Calculated properties

* InAlNSb [No. 156], (11-20) surface, slab thickness = 5.8 Å: SevenNet-l3i5 (machine-learned potential) surface energy per unit area 0.32 J/m^2
* PtCu2 [No. 139], (001) surface, slab thickness = 19.6 Å: PBEsol mean nearest-neighbor separation 2.526 angstrom, separation of the film's two opposite outermost atomic planes 18.30 angstrom, smallest interatomic separation 2.469 angstrom
* HfSiC2 [No. 156], neutral Hf vacancy (site 1 of 3), 36-atom supercell, elemental reference states: MACE-MPA-0+D3(BJ) (machine-learned potential) formation energy E_f 5.59 eV
* Fe2Co2PtNi [P4/mmm], (110) surface, 4.1 Å film: PBEsol N(E) within ~0.2 eV of E_F 0.784 states/eV per atom, maximum local spin moment 3.023 μ_B
* PtPdSi [No. 119], substitutional Al on the Si site, 1/8 substitution: optB88-vdW N(E) within ~0.4 eV of E_F 0.370 states/eV per atom
* fcc Cu, (001) surface, slab thickness = 21.7 Å: rVV10 N(E) within ~0.2 eV of E_F 0.301 states/eV per atom
* InGa2As3 [No. 156], substitutional Sn on the As site (site 5 of 6), 1/18 substitution: PBE+D3(BJ) (remark: doubtful: the moment doesn't fit the electron count, so bands are partly filled on this k-mesh) calculated occupied-unoccupied gap 0.000 eV
* L12 Fe3Pd [Pm-3m], (111) surface, 8.6 Å film: PBE mean nearest-neighbor separation 2.589 angstrom, separation of the film's two opposite outermost atomic planes 6.524 angstrom, smallest interatomic separation 2.564 angstrom
* Mg3AsSb [Pm], Sn substituting for As, 1 in 6: PBEsol (remark: doubtful) total spin magnetic moment of the cell 0.332 μ_B, maximum local spin moment 0.075 μ_B
* Hf2Ti3CN4 [No. 160]: PBE lattice parameter a 3.117 angstrom, c 37.83 angstrom
* YSc5N6 [No. 10]: PBEsol ΔH_f -2.03 eV atom⁻¹
* vulcanite CuTe, two-dimensional (2D) nanosheet, thickness 1 layer: r2SCAN N(E) within ~0.2 eV of E_F 0.332 states/eV per atom
* rutile CrO2 [No. 136], (100) surface, slab thickness = 8.8 Å: PBEsol work function φ 5.98 eV
* zabuyelite (Li2CO3) [C2/c], neutral O vacancy (3-fold site), 36-atom cell: HSE06@PBE calculated largest energy gap near the Fermi level 5.027 eV, calculated occupied-unoccupied gap 5.027 eV [expt.: undoped Li2CO3 (C2/c): optical gap 7.5 eV (roughly, between 7.1 and 7.6 eV by the onset's assumed shape, at 295 K, by reflection electron energy loss spectroscopy)]
* W2S3Se [No. 10]: PET-MAD-S 1.6+D3(BJ) (machine-learned potential) volume 18.7 Å^3/atom
* BN [Fmm2], sheet, 4 layers: LDA electron affinity (EA) 2.47 eV [expt.: BN (cubic, F-43m): electron affinity -0.3 eV]